DFT results

MnFeCoNi [P4mm] by PET-OMat-S (machine-learned potential) => wavenumber of the lowest-lying optical phonon at the Brillouin zone centre (negative if imaginary) 152.7 1/cm
Bi1 S3 Sb1, sheet by PBE0@PBE (remark: doubtful) => ionization potential 6.89 eV
Cd2 Hg3 Se2 Te3 [Imm2, orthorhombic] by GGA-PBE => V/N 34.3 A^3/atom
body-centered cubic Ti by AM05 => electronic density of states near the Fermi level (within about 0.2 eV) 2.297 states/eV per atom, avg. Fermi velocity v_F 2.979 10⁵ m/s
MgO [Fm-3m] by r²SCAN+D3(BJ) => V/N 9.1 A^3/atom [observed: volume = 9.34 Å³/atom (diffraction)]
Ni2 O6 Sc1 V1 [P2₁/m, monoclinic] by PBE+U => largest on-site spin moment 1.780 Bohr magnetons
K1 O5 V2 [Pmmn, orthorhombic] by GGA-PBE (remark: doubtful: it includes the strain energy of another functional's geometry) => heat of formation -2.37 eV per atom
PbSnSe2 [R-3m] by LDA => V/N 26.4 A^3/atom
ScCu2InO4 [P2/m] by B3LYP => calculated direct gap E_g,dir 3.123 eV
S1 Se1 Sn1, sheet by GGA-PBEsol (remark: doubtful) => ionization potential 6.31 eV
C3 Ta1 Ti1 W1 [C2/c, monoclinic] by PET-OMat-S (machine-learned potential) => V/N 10.6 A^3/atom
ordered MoS₁.₅Se₀.₅, sheet by HSE (remark: doubtful) => electron affinity 4.29 eV
As1 Ga1 In1 P1 [P3m1, trigonal], +3.6% shear strain between [1-100] and [11-20] by PET-OMAD-S (machine-learned potential) => energy relative to the unstrained structure 2.783 meV/atom, σ_shear 1.023 GPa
O12 S3 Sn2 [R3̄, rhombohedral], -1% biaxial strain in the (0001) plane by rev-vdW-DF2 (remark: doubtful) => electron effective mass m* 1.91 m_e
Ag1 Cl2 Cu1 [P3m1, trigonal] by r²SCAN (remark: without LO-TO splitting) => highest phonon wavenumber at q = 0 (without LO–TO splitting) 260 1/cm
Ag1 Ba1 Ge1 Li1 Se4 [I4̄, tetragonal], +1% uniaxial strain along [001] by GGA-PBEsol => calculated direct gap E_g,dir 0.630 eV
Bi2 Ni1 Ru1 [P3̄m1, trigonal] by vdW-DF-C09 => electronic density of states near the Fermi level (within about 0.2 eV) 0.701 states/eV per atom, avg. Fermi velocity v_F 4.899 10⁵ m/s, G_H 42.77 GPa, Hill-averaged Young's modulus 114.1 GPa, elastic stiffness c11 149.2 GPa, elastic stiffness c12 90.73 GPa
Bi4P2Te5Se [P3m1], +2% biaxial strain in the (10-10) plane by GGA-PBEsol => unit cell dimension c 23.37 Å, calculated density 7.526 g cm⁻³, average nearest-neighbour interatomic distance 2.918 Å, shortest P nearest-neighbour distance 2.755 Å, d_max from P to its first coordination shell 2.903 Å, (101̄0) out-of-plane strain -1.488 %
α-CoSO₄, no spin by r²SCAN+rVV10 (remark: doubtful: it includes the strain energy of another functional's geometry) => total energy with respect to the ferromagnetically initialised solution 1597 meV per Co atom
ordered Ga₀.₇₅Al₀.₂₅P [Amm2, orthorhombic], +1.5% biaxial strain in the (001) plane by GGA-PBEsol => calculated direct gap E_g,dir 1.324 eV
Hg1 Mg2 Se1 Te2 [I4̄m2, tetragonal], on the lattice of HgCd2SeTe2 by GGA-PBE => elastic stiffness c33 38.61 GPa, elastic stiffness c44 18.62 GPa, ν_VRH 0.295, polycrystalline longitudinal elastic wave velocity v_l 3.192 km s⁻¹, polycrystalline shear wave velocity 1.721 km s⁻¹, Debye characteristic temperature from elastic data 176.2 K
Si1 Zr1 [Fm3̄m, cubic] by GGA-PBEsol => V/N 19.1 A^3/atom [observed: Si1 Zr1 (Cmcm): volume = 17.49 Å³/atom (diffraction)]
ordered Ge₀.₅Si₀.₅O₂ [P2₁, monoclinic], -0.8% uniaxial strain along [001] by GGA-PBEsol => V/N 14.6 A^3/atom
dyscrasite (Ag₃Sb) [Pmm2, orthorhombic] by SCAN => electronic density of states near the Fermi level (within about 0.2 eV) 0.268 states/eV per atom
Pb2SnTiO6 [P4mm] by MACE-MPA-0 (machine-learned potential) => heat of formation -2.00 eV per atom
Hf1 Sr1 Zn2 [P4/mmm, tetragonal], +2% uniaxial strain along [001] by GGA-PBE => a 3.453 Å, unit cell dimension c 7.600 Å, calculated density 7.273 g cm⁻³, average nearest-neighbour interatomic distance 2.990 Å, shortest Zn nearest-neighbour distance 2.870 Å, d_max from Zn to its first coordination shell 3.018 Å
F1 Mn1 N1 [Pmn2₁, orthorhombic], +1% uniaxial strain along [001] by GGA-PBEsol => electronic density of states near the Fermi level (within about 0.4 eV) 0.544 states/eV per atom, spin polarization ratio near the Fermi energy -33.73 %, largest on-site spin moment 2.913 Bohr magnetons, energy relative to the unstrained structure 0.177 meV/atom, stress along the uniaxial loading direction (positive for tension) 0.746 GPa
Al1 In1 O3 [R3c, rhombohedral], -2% biaxial strain in the (0001) plane by GLLB-SC => calculated direct gap E_g,dir 4.794 eV
MoSeTe [P-3m1], +3% biaxial strain in the (0001) plane, other dimensions held by PBE+D3(BJ) => average nearest-neighbour interatomic distance 2.620 Å, shortest Te nearest-neighbour distance 2.726 Å, d_max from Te to its first coordination shell 2.726 Å
Ga1 In1 O3 [R3c, rhombohedral] by PW91 => electron effective mass m* 0.15 m_e
FeN [Fm-3m], on the lattice of VN by PW91 => magnetic moment per atom 1.23 μB per atom
Ni3 P4 Ru3 [Pmm2, orthorhombic], -1.6% uniaxial strain along [001] by GGA-PBE => d_max from P to its first coordination shell 2.607 Å, mean lateral strain ε_lat 0.650 %